Formula	Space group	System	Method	Remark	Result	lab value
NdPd2Sn2	I4/mmm	-1% uniaxial strain along [100]	r²SCAN	doubtful: the cells may be in different spin or electronic states, so their differences needn't come from the stated change	density of states within about 0.2 eV of the Fermi level 3.807 states/eV per atom; spin polarisation near the Fermi level 83.95 %; largest spin moment on one atom 3.113 μB; energy relative to the unstrained cell 15.04 meV/atom; uniaxial stress, positive in tension -0.473 GPa	-
USn	R-3m	+2.4% uniaxial strain along [0001], other dimensions held	r²SCAN	doubtful	lowest optical phonon at the zone centre (negative if imaginary) 49.58 cm⁻¹	-
Mo3Se4Te2	P3m1	external pressure of 3 GPa	GW (G₀W₀@r2SCAN)	-	computed band gap 1.03 eV	-
Ti5MoFe6 intermetallic	Immm	-	GGA-PBEsol	-	net moment 0.12 μB per atom	-
SnAu2SbBi2	Cm	external pressure of 1 GPa	GGA-PBEsol	-	lattice constant a 7.903 Å; lattice constant b 4.590 Å; lattice constant c 9.208 Å; density 10.99 g/cm³; mean distance to the nearest neighbour 2.840 Å; shortest distance from Sn to its first shell of neighbours 2.790 Å	-
Nb3Ru6Ti2Al intermetallic	Immm	-	GGA-PBEsol	doubtful: the average over energy may be far from the value at the Fermi level itself, and can even change the other way	density of states within about 0.4 eV of the Fermi level 0.823 states/eV per atom	-
Mg4S2SeTe	P3m1	+1% biaxial strain in the (0001) plane	GGA-PBEsol	without LO-TO splitting	top optical phonon 353 cm⁻¹	-
W6IrRh	Pm-3	-	r²SCAN	-	energy of formation 0.04 eV per atom	-
Mg2YAsO6	R3	R3 order with 54% unlike pairs	HSE06	-	volume 10.5 Å³ per atom	-
CdTl4P4Se	R3m	+1.2% [1-100] uniaxial strain	BEEF-vdW	-	volume 29.7 Å³ per atom	-
C26H8Br2F14N2O4	P-1	external pressure of 0.5 GPa	r2SCAN+D3(BJ)	doubtful	mean electron mass 2.11 electron masses	-
TaRu4Al3	P4/mmm	-	AM05	-	density of states within about 0.2 eV of the Fermi level 0.542 states/eV per atom	-
MgYIr4	F-43m	-	GGA-PBEsol	-	bulk modulus 216 GPa	-
rubidium rhenium fluoride (Rb2ReF6)	P-3m1	same cell size and shape as K2ReF6	GGA-PBEsol	-	computed band gap 1.52 eV	-
cesium thallium ruthenium chloride (CsTlRuCl6)	F-43m	-	SevenNet-l3i5 (machine-learned potential)	-	energy of formation -1.06 eV per atom	-
W4Te7S	Pm	-0.75% biaxial strain in the (001) plane	HSEsol	-	density of states within about 0.4 eV of the Fermi level 0.137 states/eV per atom	-
SrCa2Cu9	R-3m	-	MACE-MPA-0 (machine-learned potential)	-	bulk modulus 66 GPa	-
C12H16CdN2O8	C2/m	-	LDA	-	computed band gap 3.13 eV	-
RhNi2Cu2Al5 intermetallic	P4mm	+1% equibiaxial strain in (001), other strain components zero	OFR2	-	density of states within about 0.2 eV of the Fermi level 0.364 states/eV per atom	-
h-ZrRuP	-	-	r²SCAN	-	energy of formation -1.20 eV per atom	-
molybdenum germanide (MoGe2)	P6222	-	LDA	-	volume 14.5 Å³ per atom	MoGe2 (Pnma): volume 15.65 Å³/atom (diffraction)
SnGe2SeTe2	Immm	-	PET-OMat-S (machine-learned potential)	without LO-TO splitting	top optical phonon 120 cm⁻¹	-
platinum sulfide (PtS)	P42/m	(100) plane strained biaxially by +2%	CAM-B3LYP	-	computed band gap 3.89 eV	unstrained PtS (P42/mmc): optical gap 1.4 eV (at an unstated temperature, by diffuse reflectance)
V3IrGaTe8	R3m	-	HSE06	-	computed band gap 0.00 eV	-
KHF2	P63/mmc	on the lattice of TlHF2	Hartree-Fock	-	bulk modulus 5 GPa	unstrained KHF2 (I4/mcm): bulk modulus 25.1 GPa (powder)
stishovite (SiO2)	P42/mnm	-	HSE06	-	computed band gap 7.77 eV	optical gap 8.75 eV (single crystal, 290 K, optical absorption threshold)
sodium manganese bismuth oxide (Na3Mn2BiO6)	C2	(001) plane strained biaxially by +1.5%	DD-r2SCANH	-	net moment 0.00 μB per atom	-
LiPd2Zn	Fm-3m	-	HSE06	-	density of states within about 0.2 eV of the Fermi level 0.142 states/eV per atom	-
Hf3SnS7Se	P3m1	-	rev-vdW-DF2	-	elastic constant C33 36.72 GPa; elastic constant C44 10.79 GPa; Poisson's ratio (Hill average) 0.221	-
Cu3AsS3Se	Cm	-	SCAN	-	density of states within about 0.4 eV of the Fermi level 0.230 states/eV per atom	-
PtNi intermetallic	Pmmn	-	EAM (force field)	-	volume 12.7 Å³ per atom	-
Fr2AsOF5	I4mm	external pressure of 1.5 GPa	HSE06+BSE	-	binding energy of the lowest direct exciton 2.463 eV; energy of the lowest bright exciton 2.871 eV; refractive index at 589 nm with excitons 1.603	-